Calculated properties

tetragonal La₂AgBi (P4/mmm, tetragonal), neutral native La interstitial, 32-atom supercell, elemental reference states by OFR2 (remark: doubtful: it includes the strain energy of another functional's geometry) => defect formation energy 1.44 eV
CaNi3Sb2 (C2/m) by PET-OMat-S (machine-learned potential) => G_VRH 24.02 GPa, isotropic Young's modulus in the Voigt–Reuss–Hill (VRH) scheme 64.99 GPa, Poisson's ratio νH in the Hill approximation 0.353, longitudinal wave speed cL in a polycrystal 3.962 km s⁻¹, vt (polycrystal) 1.890 km s⁻¹, Debye temperature from elastic constants 237.5 K
triclinic SnGe₁₁ (P1, triclinic) by SCAN => near-Fermi-level density of states (DOS, window half-width ≈ 0.4 eV) 0.035 states/eV per atom
Ba7SrS8 (P-6m2) by r²SCAN => hole conductivity effective mass (directional harmonic mean) 0.526 m0, BaS–SrS mixing energy (P63/mmc endmembers as reference) 7.504 meV/atom
monoclinic Pb₂RuBiO₆ (P2₁/c, monoclinic), (001) slab, 16.6 Å thick film by HSE (remark: not the ground state) => conduction band minimum below the vacuum level 3.76 eV
trigonal Mg₃Y₃PdCuAl (P3, trigonal), neutral Y vacancy, 27-atom supercell, elemental reference states by BEEF-vdW (remark: doubtful: it includes the strain energy of another functional's geometry) => defect formation energy 2.47 eV
rhombohedral RuIr₂Co₂ (R3̄m, rhombohedral) by GGA-PBEsol => vt (polycrystal) 3.402 km s⁻¹, Debye temperature from elastic constants 482.8 K
monoclinic Sc₄Ta₃NbO₁₆ (C2, monoclinic) by r²SCAN => mean Ta–neighbor distance (6 nearest neighbors) 2.011 Å, mean Nb–neighbor distance (6 nearest neighbors) 2.015 Å
monoclinic V₂OF₄ (C2/c, monoclinic) by HISS => conduction-band effective mass 4.57 m0
tetragonal IrCuIn₄ (P4/mmm, tetragonal), neutral Ir vacancy, cell size N_atoms = 24 by HISS => near-Fermi-level density of states (DOS, window half-width ≈ 0.4 eV) 0.367 states/eV per atom
orthorhombic YNiGe₃ (Cmmm, orthorhombic) by HSE => calculated band gap Eg 0.00 eV [expt.: band gap 0 eV (a metal, no gap)]
CuCNS (P63mc), Nb substituting for Cu, 1 in 8 by MS-B86bl (remark: doubtful: it includes the strain energy of another functional's geometry) => substitutional energy 2.46 eV
orthorhombic Ti₂TaMoPt₄Al₈ (Fmm2, orthorhombic) by r²SCAN => mean Ta–neighbor distance (12 nearest neighbors) 2.801 Å
tetragonal TiRu₂Pt₂Al₃ (P4mm, tetragonal), Au-for-Ru substitution (next to 4 Al, 1 Pt, 5 Ru and 4 Ti), substituted fraction x = 1/8 by GGA-PBEsol => near-Fermi-level density of states (DOS, window half-width ≈ 0.4 eV) 0.425 states/eV per atom
monoclinic TiSn₂PtSe₈ (P2/m, monoclinic), neutral Se antisite on the Sn site (site 2 of 2), 24-atom supercell, elemental reference states by rev-vdW-DF2 (remark: doubtful: it includes the strain energy of another functional's geometry) => defect formation energy 1.24 eV
hexagonal silicon dioxide (P6₃22, hexagonal), Br-for-O substitution (site 1 of 2), substituted fraction x = 1/24 by SevenNet-l3i5 (machine-learned potential) => substitutional energy 4.75 eV
InGaSTe, neutral Te antisite on the S site in a sheet, 36-atom supercell, elemental reference states by SOGGA (remark: doubtful: it includes the strain energy of another functional's geometry) => defect formation energy 0.43 eV
tetragonal Al₄PAs₃ (P4̄m2, tetragonal), Be-for-Al substitution (next to 4 As), substituted fraction x = 1/16 by HSE => calculated widest DOS gap near the Fermi level EF 1.825 eV, calculated electronic gap between occupied and empty levels 0.000 eV
orthorhombic ScCuB (Cmcm, orthorhombic) by r2SCAN+D3(BJ)-ATM => formation energy per atom -0.53 eV per atom
trigonal TaW₂SnS₈ (P3m1, trigonal), neutral W vacancy (site 1 of 2), 36-atom supercell, elemental reference states by r2SCAN+rVV10 => defect formation energy 5.22 eV
ZnTiF6 (R-3), (11-20) surface, 13.3 Å film by r²SCAN => calculated band gap Eg 2.51 eV
tetragonal Sc₅Ir₄Pd (P4/mmm, tetragonal) by GGA-PBEsol => c44 79.96 GPa, Poisson's ratio νH in the Hill approximation 0.306, longitudinal wave speed cL in a polycrystal 4.909 km s⁻¹, vt (polycrystal) 2.595 km s⁻¹, Debye temperature from elastic constants 339.4 K
Bi2SSe2 (Pnma), (010) surface, 4.1 Å film by GGA-PBEsol => E_vac − E_VBM 5.71 eV
rhombohedral HfTi₄C₅ (R3̄m, rhombohedral), neutral Ti vacancy (site 2 of 2), cell size N_atoms = 40 by HSE => near-Fermi-level density of states (DOS, window half-width ≈ 0.4 eV) 0.199 states/eV per atom